formula; space group; functional; bulk modulus K [GPa]; observed
Mg3Lu; Pm-3m; CHGNet 0.3.0 (machine-learned potential); 46; -
rock-salt AsZr; -; LDA; 136; -
GaP; -; PBEsol; 85; bulk modulus = 88.7 GPa
In3NaP4Sr; #215; MACE-MPA-0 (machine-learned potential); 47; -